Simulation summary

PbRbI₂Br in Pmmm, #47; r2SCAN; volume 45.1 Å3/atom
cubic caesium cadmium bromide; r2SCAN; enthalpy of formation -1.58 eV per atom; vs experimental value: CsCdBr3 (P63/mmc): formation enthalpy = -743 kJ/mol, or -1.54 eV/atom (powder, 298.1 K, solution calorimetry)
cubic perovskite PbSnO3 in Pm-3m; GW (G0W0 from PBEsol); calculated minimum direct band gap 3.221 eV; vs experimental value: PbSnO3 (Fd-3m): band gap = 2.8 eV (powder, UV-vis diffuse reflectance)
Zr₂Hf₃C₅ in C2/m, #12; PBE; length of lattice vector a 10.96 angstrom; cell parameter along the b axis 3.305 angstrom; unit-cell edge length c 8.092 angstrom; volumetric mass density 10.13 g cm⁻³; mean distance to the closest neighbouring atom 2.328 angstrom; ∠(a, c) of the conventional cell 119.5 deg
Ta₂YLaO₈ in P2, #3; PBE; minimum first-shell distance around La 2.402 angstrom; maximum first-shell bond length around lanthanum 2.679 angstrom
MnSnTa2O8 in C2/m, spins ferromagnetic; vdW-DF-cx; enthalpy of formation -2.35 eV per atom
La2CdGa in Amm2; PBE; volume 29.0 Å3/atom
LuLaNa₂S₄ in C2/m, #12; MACE-MPA-0 (machine-learned potential); lowest Γ-point phonon frequency excluding acoustic modes (imaginary reported as negative) 71.71 cm-1
GeSn₃S₅Se₃ in Pm, #6, +1.6% biaxial strain parallel to (001); LDA; calculated E_gap 0.24 eV
ZnCaC₂O₆ in R3̄, #148; PBEsol; enthalpy of formation -1.92 eV per atom
Y₄Se₃ in R3̄m, #166; PET-OMat-S (machine-learned potential); enthalpy of formation -1.52 eV per atom
Ag₃Au in Pmmn, #59, -1.2% uniaxial strain parallel to [010]; PBEsol; density of states within about 0.2 eV of the Fermi energy 0.247 states/eV per atom; σ (uniaxial, tension positive) -1.503 GPa